Formula	Symmetry	Case	lab value	Method	Remark	Result
chalcopyrite CuInSe2	I-42d	-	volume 24.26 Å³/atom (diffraction)	PBE0	-	atomic volume 24.8 Å^3/atom
monoclinic BaNd2Ti3O10	P21/m	-	-	HSE	it relaxed far from the starting structure	electronic dielectric constant 4.48
tetragonal Hf2Au	I4/mmm	-	a = 3.231, c = 11.606 Å (X-ray powder diffraction)	r²SCAN	-	lattice parameter a 3.228 Å; c 11.683 Å
monoclinic Ba2GaSe4	P21/c	-	a = 13.239, b = 6.431, c = 20.643 Å (single crystal, single-crystal X-ray diffraction, on the paper's own axes)	BLYP	-	lattice parameter a 13.631 Å; cell parameter along the b axis 6.652 Å; c 21.753 Å; crystallographic angle β 104.83 °
Eu2O2(SO4)	C2/c	-	-	BLYP	-	lattice parameter a 14.032 Å; cell parameter along the b axis 4.294 Å; c 8.360 Å; crystallographic angle β 107.78 °
tetragonal Cu4O3	I41/amd	-	-	rev-vdW-DF2	-	enthalpy of formation -0.59 eV atom⁻¹
Ba3Gd2P4S16	Pbcn	-	-	vdW-DF3-opt2	-	spin magnetic moment of Gd 6.89 Bohr magnetons
δ-CsSnI3	-	-	volume 43.59 Å³/atom (300 K, diffraction)	GGA-PBE	-	atomic volume 47.3 Å^3/atom
InCl3	C2/m	-	a = 6.415, b = 11.09, c = 6.292 Å (229.99 K, X-ray diffraction, on the paper's own axes)	MS2	-	lattice parameter a 6.482 Å; cell parameter along the b axis 11.220 Å; c 6.691 Å; crystallographic angle β 108.04 °
orthorhombic Cr3C2	Pnma	-	formation enthalpy -87.8 kJ/mol (orthorhombic, 298 K)	r²SCAN+D4	-	enthalpy of formation -0.03 eV atom⁻¹
trigonal MnBr2	P-3m1	-	formation enthalpy -379 kJ/mol (trigonal, 298 K)	r²SCAN+rVV10	-	enthalpy of formation -1.22 eV atom⁻¹
orthorhombic BaGd2ZnO5	Pnma	using r2SCAN+D4 cell and atomic positions	-	HSE	on the structure from r²SCAN+D4	electronic dielectric constant 4.11
omeiite (OsAs2)	Pnnm	-	a = 5.412, b = 6.19, c = 3.013 Å (on the paper's own axes)	AM05	-	lattice parameter a 5.414 Å; cell parameter along the b axis 6.177 Å; c 2.998 Å
NaCl-type RbI	-	-	volume 49.21 Å³/atom (diffraction)	PET-OMat (a learned potential that was trained on PBE), at its own relaxed structure and not DFT's	-	atomic volume 52.5 Å^3/atom
OsO4	C2/c	-	-	r²SCAN0	-	calculated Eg (direct) 6.03 eV
tetragonal Zn3P2S8	P-4n2	structure from r2SCAN relaxation	band gap 3.12 eV (optical)	CAM-B3LYP	-	calculated energy band gap 6.46 eV
TmAu3	Pmmn	-	a = 5.068, b = 6.03, c = 4.93 Å (diffraction, on the paper's own axes)	AM05	-	lattice parameter a 4.921 Å; cell parameter along the b axis 5.958 Å; c 5.062 Å
double perovskite Sr2YNbO6	-	-	-	PBE0	of the electrons alone, at long wavelengths	refractive index n 1.99; linear birefringence 0.00916
LiBa4Ta3O12	P63mc	-	-	GGA-PBE	-	electronic dielectric constant 4.64
trigonal Na2SO3	P-3	-	volume 13.10 Å³/atom (diffraction)	MACE-MPA-0 (a learned potential that was trained on PBE), at its own relaxed structure and not DFT's	-	atomic volume 14.1 Å^3/atom
rock-salt ZrC	-	-	longitudinal speed of sound 8.24 km/s (298 K), Debye temperature 690 K (NaCl type, from elastic constants)	LAK	-	speed of sound for longitudinal waves 8.38 km/s; vT 5.15 km/s; Debye temperature 713 K
A15 V3Ge	Pm-3n	-	a = 4.769 Å (beta-W type (A15), X-ray diffraction)	revPBE	-	lattice parameter a 4.789 Å
chalcopyrite AgAlS2	-	-	a = 5.72, c = 10.13 Å (chalcopyrite)	GGA-PBEsol	-	lattice parameter a 5.627 Å; c 10.451 Å
cubic Cs2AgBiBr6	Fm-3m	-	C44 10.1 GPa (single crystal, 293 K, Brillouin light scattering)	LAK	-	second-order elastic constant C33 42.1 GPa; second-order elastic constant C44 6.7 GPa; second-order elastic constant C66 6.7 GPa